Calculated properties

- Hf1 I2 O1 (space group #160), at 0.5 GPa: LDA mean atomic volume 22 Å^3/atom
- YPd5Se (space group P4/mmm), +3% uniaxial strain along [001]: PET-OMAD-S (machine-learned potential) mean atomic volume 17 Å^3/atom
- Ga1 O6 Y3 (space group #36), at 10 GPa: PBEsol mean atomic volume 12 Å^3/atom
- Al2 Hf1 Ti2 Zn2 (space group #10): PBEsol mean atomic volume 16 Å^3/atom
- C14H8O2 (space group #14): rVV10 mean atomic volume 10 Å^3/atom [measured: volume = 10.00 Å³/atom (diffraction)]
- krypton (Kr) (space group #194), -1% uniaxial strain along [1-100]: HSE06+D3 mean atomic volume 55 Å^3/atom
- Cd4 Hg1 Se6 Zn1 (space group #156): Stillinger-Weber (force field) mean atomic volume 27 Å^3/atom
- tantalum diphosphide (TaP2) (space group #191): SCAN mean atomic volume 14 Å^3/atom
- Ti2S2SeTe (space group Pm): rVV10 mean atomic volume 23 Å^3/atom
- magnesium tetraboride (MgB4) (space group #62), +2.4% biaxial strain in the (100) plane: SevenNet-0 (machine-learned potential) mean atomic volume 9 Å^3/atom [measured: unstrained MgB4 (Pnma): volume = 9.04 Å³/atom (diffraction)]
- S6 Sn5 Te4 (space group #156), +0.8% biaxial strain in the (0001) plane: rev-vdW-DF2 mean atomic volume 26 Å^3/atom
- Si1 Te4 Zn2 (space group #121): HSE06 mean atomic volume 31 Å^3/atom